First-principles data

InGa3Al2N6 in P-4m2 by MACE-MPA-0 (machine-learned potential) -> lowest zone-center optical phonon frequency (negative if imaginary) 92.62 cm⁻¹
CeRhHg₂In₃ in P4̄m2, #115 by LDA -> calculated bandgap energy 0.00 eV
SrEuP₂ in P6̄2m, #189 by PBE+U -> atomic volume 28.0 Å³ per atom
In₃GaO₆ in R3, #146, (0001)-plane biaxial strain: -1.6% by HSE06 -> calculated bandgap energy 3.21 eV
CdZnSSe in Pmm2, #25 by r2SCANh -> calculated bandgap energy 2.05 eV [experiment: Cd0.5Zn0.5S0.5Se0.5 (wurtzite, P63mc): band gap = 2.43 eV (film, 300 K, optical transmission)]
MnZnO₂ in I4₁/amd, #141 by PBE -> enthalpy of formation -1.21 eV/atom
RhAsF in P3m1, #156, at 2 GPa by LDA -> calculated bandgap energy 0.00 eV
RbKSn2O3 in R-3m, -0.5% biaxial strain in the (0001) plane by PBE (remark: without LO-TO splitting) -> highest Γ-point phonon frequency 622 cm⁻¹
InGa₅N₆ in Cm, #8 by PBE -> atomic volume 12.4 Å³ per atom
α-LiAlO₂ in R3̄m, #166, (0001)-plane biaxial strain: -0.5% by WC -> strain energy 0.609 meV per atom, mean in-plane stress (negative in compression) -2.417 GPa
BaGaGeH in P3m1, #156, +4.5% (112̄0) biaxial strain, out-of-plane dimension fixed by PET-OMat-S (machine-learned potential) (remark: without LO-TO splitting) -> highest Γ-point phonon frequency 1063 cm⁻¹
Ca₂Cl₃Br in P3m1, #156 by PBE+D3(BJ) -> C13 8.33 GPa, C33 17.45 GPa, C44 5.22 GPa
WSSe, nanosheet by PBE -> calculated lowest direct bandgap 1.620 eV
LiBS₂ in P3m1, #156 by LDA -> atomic volume 14.3 Å³ per atom
TiSi in Cmmm, #65, (010)-plane biaxial strain: +0.8% by PBEsol (remark: without LO-TO splitting) -> highest Γ-point phonon frequency 356 cm⁻¹
MgCd₃O₄ in Cm, #8 by PBE -> ρ 5.651 g cm⁻³, avg. NN distance r_NN 2.106 Å, lattice parameter along the a axis 12.95 Å, b-axis length 3.545 Å, c lattice constant 6.182 Å, lattice parameter β (conventional cell) 118.2 deg
HfVS₄, nanosheet, uniaxial ΔL/L_0 = -1.6% along the in-plane direction orthogonal to a shortest lattice vector by MACE-MPA-0 (machine-learned potential) -> strain energy 1.856 meV per atom, uniaxial stress (tension positive) -1.084 N/m
ReW₃Se₆Te₂, nanosheet by PBEsol (remark: doubtful) -> work function 3.93 eV
Fe₃Ni₄Hg in Pmmm, #47, (001)-plane biaxial strain: +1.6% by WC -> net magnetic moment μ 1.28 μB per atom
diamond (C) by PET-OMAD-S (machine-learned potential) -> Voigt–Reuss–Hill shear modulus 471.1 GPa, polycrystalline Young's modulus (Hill) 1031 GPa, C11 960.4 GPa, C12 155.8 GPa, C44 523.4 GPa, Poisson's ratio (Voigt–Reuss–Hill average) 0.095 [experiment: shear modulus = 536 GPa (diamond, isotropic-solid value), Young's modulus = 1000 GPa (diamond, 298 K), C11 = 1076 GPa (diamond, single crystal, 298 K, adiabatic), C12 = 124 GPa (cubic, single crystal), C44 = 577 GPa (cubic, single crystal), Poisson's ratio = 0.069 (diamond, CVD diamond)]
Ba₃Sr₃Sn₂S₂ in P4̄m2, #115 by LAK (remark: doubtful: it includes the strain energy of another functional's geometry) -> enthalpy of formation -1.15 eV/atom
BaSi₂ in P6/mmm, #191, at 2 GPa by PBE -> lowest zone-center optical phonon frequency (negative if imaginary) -75.94 cm⁻¹
PtPdIr₂Si₄ in Pm, #6 by PBEsol (remark: doubtful: it includes the strain energy of another functional's geometry) -> enthalpy of formation -0.73 eV/atom
InAlCO in P3m1, #156 by WC (remark: doubtful: the average over energy may be far from the value at the Fermi level itself, and can even change the other way) -> density of states N(E) averaged over approximately E_F ± 0.2 eV 0.140 states/eV per atom
Nb2TiRe in P2/m, -1.2% biaxial strain in the (001) plane by PBEsol -> lattice parameter along the a axis 2.773 Å, b-axis length 4.461 Å, c lattice constant 5.282 Å, ρ 10.88 g cm⁻³, avg. NN distance r_NN 2.724 Å, shortest Ti–neighbor distance in the first coordination shell 2.730 Å
t-ZrO₂, -0.5% [001] uniaxial strain by PBEsol -> calculated bandgap energy 3.93 eV [experiment: unstrained ZrO2 (tetragonal, P42/nmc): band gap = 5.8 eV]
Al₂SeS, nanosheet, lattice fixed to that of Ga₂SeS by WC -> ionization potential (IP) 6.03 eV
K₃SbFe₂O₆ in C2/m, #12 by PBE+U -> lattice parameter along the a axis 5.623 Å, b-axis length 9.843 Å, c lattice constant 6.330 Å, lattice parameter β (conventional cell) 106.8 deg
IrIn in Pm3̄m, #221, (001)-plane biaxial strain: +2% by r2SCAN -> density of states N(E) averaged over approximately E_F ± 0.2 eV 0.550 states/eV per atom, mean Fermi speed 3.671 10⁵ m/s
Hg₃Bi₂ in P3̄m1, #164 by PBE -> ρ 9.878 g cm⁻³, avg. NN distance r_NN 3.124 Å, d_avg (Hg site to first-shell neighbours) 3.643 Å
FeCo₂ in P6̄m2, #187, (0001)-plane biaxial strain: -2.4% by PET-OMat-S (machine-learned potential) -> atomic volume 9.7 Å³ per atom
PtNiSi in P6₃/mmc, #194 by r2SCAN (remark: doubtful: it includes the strain energy of another functional's geometry) -> enthalpy of formation -0.42 eV/atom